Pt2S2SeTe (P3m1), sheet, 1 layer by PET-MAD-S 1.6 (machine-learned potential) (remark: doubtful: it includes the strain energy of another functional's geometry) => heat of formation -0.4 eV/atom
LaO₈Ta₂Y (P2) by MS2 (remark: doubtful: it includes the strain energy of another functional's geometry) => heat of formation -3.4 eV/atom
Hf₂SSe₃Si₄Zr₂ (I4mm) by PET-OMAD-S (machine-learned potential) => heat of formation -1.2 eV/atom
Li₂Na₂Nb₃O₁₂Ta (R3) by DFT (LDA) => heat of formation -2.9 eV/atom
CsRbTl2Cl6 (F-43m) by DFT (r2SCAN) => heat of formation -1.5 eV/atom
AlLiO₂ (Pna2₁) by DFT (PBEsol) => heat of formation -2.8 eV/atom [observed: AlLiO2 (P41212): formation enthalpy -3.08 eV/atom (298 K, Kubaschewski's thermochemical tables)]
MoSeTe (Cm), nanosheet, 1L nanosheet by rev-vdW-DF2 => heat of formation -0.3 eV/atom
S₅SeSn₂Ta (Cm) by r2SCAN+rVV10 => heat of formation -0.7 eV/atom
Ni2ZnGa (P4/mmm) by DFT (PBE) (remark: doubtful: it includes the strain energy of another functional's geometry) => heat of formation -0.3 eV/atom
ordered PdGe₀.₅Si₀.₅ (Cm) by MACE-MPA-0 (machine-learned potential) => heat of formation -0.5 eV/atom
AlInGaAs3 (P1) by LAK (remark: doubtful: it includes the strain energy of another functional's geometry) => heat of formation -0.5 eV/atom
CuPt-ordered InGaSb2 (R3m) by r2SCAN+D4 (remark: doubtful: it includes the strain energy of another functional's geometry) => heat of formation -0.2 eV/atom
C₂HfSi (R3m) by DFT (PBE) => heat of formation 0.0 eV/atom
LiI (Fm-3m) by PBEsol+D3(BJ) => heat of formation -1.6 eV/atom [observed: formation enthalpy -270.3 kJ/mol, or -1.401 eV/atom (cubic, 298 K)]
alpha-Al₂S₃ by PBE+D3 (remark: doubtful: it includes the strain energy of another functional's geometry) => heat of formation -1.2 eV/atom [observed: formation enthalpy -172.9 kcal/mol (298 K, combustion microbomb calorimetry)]
ordered In₀.₅Ga₀.₅Se (P3m1) by optB86b-vdW (remark: doubtful: it includes the strain energy of another functional's geometry) => heat of formation -0.5 eV/atom
Cr₂N₂NbW (P4/nmm) by DFT (PBE) => heat of formation -0.5 eV/atom
TiSn3O8 (P3m1) by DFT (PBEsol) => heat of formation -1.7 eV/atom
Mg₃Se₃TeZn (Imma) by DFT (PBEsol) => heat of formation -0.9 eV/atom
Al₄NSb₃ (P-43m) by DFT (PBEsol) => heat of formation -0.2 eV/atom
Ni₃Sn₄ (C2/m) by DFT (PBEsol) => heat of formation -0.3 eV/atom [observed: formation enthalpy -168 kJ/mol (298 K)]
ordered Si₁.₅Ge₀.₅C (C2) by SevenNet-0 (machine-learned potential) => heat of formation 0.1 eV/atom
CN₅Zr₆ (C2/m) by MACE-MPA-0 (machine-learned potential) => heat of formation -1.6 eV/atom
wurtzite ZnTe (P63mc) by SevenNet-0+D3(BJ) (machine-learned potential) => heat of formation -0.4 eV/atom [observed: ZnTe (F-43m): formation enthalpy -117.57 kJ/mol, or -0.60927 eV/atom]
K4ZnAs2 (R-3m) by DFT (PBEsol) => heat of formation -0.4 eV/atom
3C-CSi by PBEsol+D3 (remark: doubtful: it includes the strain energy of another functional's geometry) => heat of formation -0.3 eV/atom [observed: formation enthalpy -65.3 kJ/mol (cubic, beta, 298.15 K)]
NbSe₂Te₂W (P-6m2) by rev-vdW-DF2 => heat of formation -0.5 eV/atom
BiSbTe₃ (R3m) by PET-MAD-S 1.6+D3(BJ) (machine-learned potential) => heat of formation -0.2 eV/atom
Al₂O₆ScTi (R3) by DFT (PBEsol) => heat of formation -3.1 eV/atom
3R-MoTe2 (R3m) by DFT (LDA) => heat of formation -0.3 eV/atom [observed: MoTe2 (P21/m): formation enthalpy -84 kJ/mol (powder, 298.15 K, quoted from O'Hare and Hope)]
ordered Zr₀.₅Ti₀.₅O₂ (C2/m) by DFT (r2SCAN) (remark: doubtful: it includes the strain energy of another functional's geometry) => heat of formation -3.5 eV/atom [observed: ZrTiO4 (Pbcn): formation enthalpy -2024.1 kJ/mol (298 K)]
NbS₄Se₂W₂ (Cm) by MACE-MPA-0 (machine-learned potential) (remark: doubtful: it includes the strain energy of another functional's geometry) => heat of formation -0.8 eV/atom